Computed values

Task: estimate the PBE+D3(BJ) result for trigonal HfSTe (space group P-3m1, no. 164).
Answer: electronic density of states near the Fermi level (within about 0.4 eV) 0.274 states/eV per atom

Task: estimate the r2SCAN result for trigonal NbMoS3Se (space group P3m1, no. 156) (remark: doubtful).
Answer: electronic density of states near the Fermi level (within about 0.4 eV) 0.357 states/eV per atom

Task: estimate the PBE+D3(BJ) result for W4SnMo3S16 (space group P-6m2).
Answer: electronic density of states near the Fermi level (within about 0.4 eV) 0.235 states/eV per atom and alloy formation enthalpy from the P-6m2 parent compounds WMoS4 and WSnS4 94.72 meV per atom

Q: What does RPBE give for cubic Na5C3N6 (space group Im-3m, no. 229) (remark: doubtful: the average over energy may be far from the value at the Fermi level itself, and can even change the other way)?
A: The electronic density of states near the Fermi level (within about 0.4 eV) is 0.366 states/eV per atom.

Task: estimate the PBE result for L10 FePd (space group P4/mmm) (under +1.2% of biaxial strain in the (001) plane).
Answer: electronic density of states near the Fermi level (within about 0.4 eV) 0.829 states/eV per atom, spin polarization near E_F -64.84 % and maximum site-projected spin moment 3.002 Bohr magnetons
In experiments on unstrained FePd (P4/mmm), the ordered moment is 3.01 μB (for Fe, extrapolated from room temperature to 0 K, by neutron diffraction).

Task: estimate the PBE result for HfZrC2 (space group R-3m) (remark: doubtful: the k-mesh, or the interpolation on it, may be too coarse).
Answer: electronic density of states near the Fermi level (within about 0.4 eV) 0.100 states/eV per atom

Q: What does PBEsol give for an Al-on-Zn substitution (Al_Zn) in monoclinic AuZnP3 (space group C2/m, no. 12) (x_Al = 16.7%)?
A: The electronic density of states near the Fermi level (within about 0.4 eV) is 0.268 states/eV per atom.

Q: What does PBE give for a neutral Al-on-Mo antisite (Al_Mo) in tetragonal MoAl2 (space group P4/mmm, no. 123) (36-atom supercell)?
A: The electronic density of states near the Fermi level (within about 0.4 eV) is 0.408 states/eV per atom.

Task: estimate the PBEsol result for monoclinic Hf2TaC3 (space group C2/m, no. 12).
Answer: electronic density of states near the Fermi level (within about 0.4 eV) 0.231 states/eV per atom

Q: What does PBE give for orthorhombic Mg5AlZn2 (space group Amm2, no. 38)?
A: The electronic density of states near the Fermi level (within about 0.4 eV) is 0.366 states/eV per atom and the max. Γ phonon freq. (computed cell) is 294.2 1/cm.

Task: estimate the r2SCAN result for cubic ScGa2 (space group Fd-3m, no. 227).
Answer: electronic density of states near the Fermi level (within about 0.4 eV) 0.416 states/eV per atom

Q: What does LAK give for a Cd-on-In substitution (Cd_In) in trigonal Au3AgIn (space group P3m1, no. 156) (site fraction 1/6)?
A: The electronic density of states near the Fermi level (within about 0.4 eV) is 0.341 states/eV per atom.